DFT results

HgWO4 (Cmcm) by HSE => calculated lowest direct bandgap 2.572 eV
Al7As4Sb3 (R3), +2.4% uniaxial strain along [0001], other dimensions held by HSE => calculated lowest direct bandgap 2.126 eV, harmonic average of the effective mass of holes over crystal directions 0.234 m0, strain energy Es 5.904 meV atom⁻¹, uniaxial stress (tension positive) 3.045 GPa
elemental nitrogen (C2221), at 1 GPa by r²SCAN+D3(BJ) => calculated lowest direct bandgap 7.645 eV [measured: N2 (Pa-3): optical gap 8.5 eV (film, 6 K, VUV absorption)]
BaYSe2H (P4/mmm), on the lattice of BaYSe2F by GLLB-SC => calculated lowest direct bandgap 3.641 eV
Ca2TeF2 (P-3m1) by HSE => calculated lowest direct bandgap 2.450 eV
LiCu2InTiSe4 (P-42m) by HSE => calculated lowest direct bandgap 2.134 eV
Hg2Zn3Se4Te (R3m) by HSE => calculated lowest direct bandgap 0.698 eV
WSSe (P3m1), +1.5% biaxial strain in the (0001) plane by HSE06+D3 => calculated lowest direct bandgap 0.962 eV, harmonic average of the effective mass of holes over crystal directions 0.747 m0, strain energy Es 7.180 meV atom⁻¹, mean in-plane normal stress in the tension-positive convention 4.032 GPa [measured: WSSe (alloy, P63/mmc): optical gap 1.77 eV (1 layer, micro-photoluminescence peak)]
ZrTi2SeS5 (Cm) by HSE => calculated lowest direct bandgap 1.436 eV
ordered PbS0.5Se0.5 (P4/mmm) by rSCAN => calculated lowest direct bandgap 0.517 eV [measured: PbS0.5Se0.5 (alloy, Fm-3m): band gap 0.33 eV (300 K)]
α-ruthenocene (C10H10Ru), +1.5% shear strain between [100] and [001] by r²SCAN50 => calculated lowest direct bandgap 8.440 eV
Ga5Al3Se7S (P3m1), at 1 GPa by mTASK => calculated lowest direct bandgap 1.914 eV